DFT results

Crystal	Symmetry	System	Method	Remark	Result	measured
YNiAl2	Cmcm	-	MS2	-	lattice parameter along the a axis 4.014 Å; lattice parameter b 10.222 Å; c-axis length 6.829 Å	-
Er$_{2}$Ba$_{3}$P$_{4}$S$_{16}$	Pbcn, #60	-	r2SCAN+rVV10	-	lattice parameter along the a axis 19.067 Å; lattice parameter b 10.221 Å; c-axis length 12.559 Å	a = 19.078, b = 10.241, c = 12.568 Å (293 K, diffraction, on the paper's own axes)
chalcopyrite CdSnP2	I-42d	-	revPBE+D3	of the electrons alone, at long wavelengths	refractive index n 3.45; birefringence 0.0580	refractive index = 3.1 (chalcopyrite, at 1600 nm)
rhombohedral caesium germanium bromide	-	-	vdW-DF3-opt2	-	atomic volume 34.3 A^3/atom	-
C14 Laves phase Fe$_{2}$Nb	-	-	revTPSS	-	net spin moment 0.35 Bohr magnetons per atom	-
zinc-blende CdTe	F-43m	-	PBE+D3	-	formation energy from the elements -0.35 eV/atom	formation enthalpy = -0.477 eV/atom (298 K)
1T-titanium disulphide	P-3m1, #164	-	HSE06	-	atomic volume 21.9 A^3/atom	volume = 18.96 Å³/atom (diffraction)
LiZnN (lithium zinc nitride)	F-43m, #216	-	rVV10	-	lattice parameter along the a axis 4.949 Å	a = 4.877 Å (fluorite type)
NaScSe$_{2}$O$_{6}$	Pnma, #62	-	revPBE+D3	-	lattice parameter along the a axis 12.640 Å; lattice parameter b 5.537 Å; c-axis length 8.186 Å	a = 12.807, b = 5.465, c = 8.141 Å (298 K, diffraction, on the paper's own axes)
Cr$_{2}$SiO$_{4}$ (chromous orthosilicate)	Fddd, #70	-	HSE06+D3	D3 may have made this false	atomic volume 10.6 A^3/atom	volume = 10.89 Å³/atom (diffraction)
L21 MnRu$_{2}$Si	-	-	B3LYP	-	spin magnetic moment of Mn 3.61 Bohr magnetons	-
Ga$_{2}$EuSe$_{4}$	Fddd, #70	-	revPBE	-	net spin moment 0.00 Bohr magnetons per atom	-
La4Cu6MnS10	P-1	-	BLYP	-	spin magnetic moment of Mn 4.21 Bohr magnetons	-
Mn3O4	I41/amd	-	PBE	-	lattice parameter along the a axis 5.756 Å; c-axis length 9.574 Å	a = 5.76, c = 9.46 Å (hausmannite)
zinc-blende indium monoantimonide	-	-	revPBE+D3	-	G$_{iso}$ 19.7 GPa; Young's modulus (isotropic average) 51.3 GPa; ν$_{iso}$ 0.300; elastic stiffness constant C$_{11}$ 59.5 GPa; elastic stiffness constant C$_{12}$ 34.3 GPa; elastic stiffness constant C$_{13}$ 34.3 GPa	shear modulus = 24.2 GPa (zincblende, isotropic polycrystal average), Young's modulus = 61.9 GPa (zincblende, isotropic polycrystal average), Poisson's ratio = 0.298 (isotropic average of measured elastic constants), C11 = 64.72 GPa (single crystal, 300 K), C12 = 36.7 GPa (ZnS type, single crystal, adiabatic)
celestine (SrSO4)	Pnma	-	r2SCAN+rVV10	-	atomic volume 12.6 A^3/atom	volume = 12.79 Å³/atom (diffraction)
Si2ON2	Cmc21	-	vdW-DF3-opt2	-	G$_{iso}$ 92.3 GPa; Young's modulus (isotropic average) 218 GPa; ν$_{iso}$ 0.182; elastic stiffness constant C$_{11}$ 278 GPa; elastic stiffness constant C$_{12}$ 59.2 GPa; elastic stiffness constant C$_{13}$ 40.2 GPa	shear modulus = 90.6 GPa (polycrystal, 100% dense, ultrasonic pulse-echo overlap and resonance), Young's modulus = 220 GPa (ceramic, hot-pressed), Poisson's ratio = 0.2 (ceramic, hot pressed with 5 wt% MgO, 99% dense)
BiCu3S3	P212121	-	LAK	-	formation energy from the elements -0.33 eV/atom	formation enthalpy = -209.9 kJ/mol (powder, 298 K, EMF with solid electrolyte)
beta-UO3	P21	-	PBE0	-	theoretical E$_{gap}$ 4.14 eV	band gap = 2.17 eV (experimental value quoted from Idriss)
Sr2InNbO6	P21/c	-	RPBE	-	formation energy from the elements -2.42 eV/atom	-
K4Ge(P2S6)2	C2/c	-	LAK	-	formation energy from the elements -0.81 eV/atom	-
Pb$_{2}$O$_{3}$ (dilead trioxide)	P2$_{1}$/c, #14	-	PBEsol	-	atomic volume 15.5 A^3/atom	volume = 15.28 Å³/atom (diffraction)
AgBiP2Se6	R-3	on the r2SCAN+rVV10 structure	HSE06 with spin-orbit coupling	-	theoretical smallest direct band-gap energy E$_{g}$,dir 1.59 eV	smallest direct gap = 1.67 eV (at 20 K, by thermoreflectance, on a thin flake)
Sc2Al	P63/mmc	-	r2SCAN+D4	-	atomic volume 21.1 A^3/atom	-
CrOCl (chromium(III) oxide chloride)	Pmmn, #59	-	PBEsol	-	lattice parameter along the a axis 3.129 Å; lattice parameter b 3.843 Å; c-axis length 8.189 Å	a = 3.179 Å (on the paper's own axes)
hexagonal Mn3Ge	P63/mmc	-	PBE0	-	lattice parameter along the a axis 5.755 Å; c-axis length 4.544 Å	a = 5.347 Å (D0_19, composition Mn3.4Ge)
Ni$_{2}$B (dinickel boride)	I4/mcm, #140	-	PET-OMATPES (a learned potential that was trained on r2SCAN), at its own relaxed structure and not DFT's	-	atomic volume 8.5 A^3/atom	volume = 8.82 Å³/atom (diffraction)
CdEuGeSe$_{4}$	Ama2, #40	geometry: r2SCAN-rVV10	HSE06	-	theoretical E$_{gap}$ 1.57 eV	band gap = 2.25 eV
ilmenite-type sodium metabismuthate	-	-	PBEsol	-	atomic volume 14.5 A^3/atom	volume = 14.31 Å³/atom (diffraction)
AlN (aluminium nitride)	F-43m, #216	-	MS2	without LO-TO splitting	ω$_{max}$(Γ) 665 1/cm	AlN (F-43m): highest zone-centre phonon = 646 cm⁻¹ (film, infrared spectroscopic ellipsometry)
CsYHgSe3	Cmcm	-	vdW-DF2	-	lattice parameter along the a axis 4.423 Å; lattice parameter b 16.400 Å; c-axis length 11.477 Å	a = 4.223, b = 15.839, c = 10.997 Å (153 K, diffraction, on the paper's own axes)
β-brass (ZnCu)	-	-	PBE0	-	lattice parameter along the a axis 2.959 Å	a = 2.951 Å (CsCl type (B2))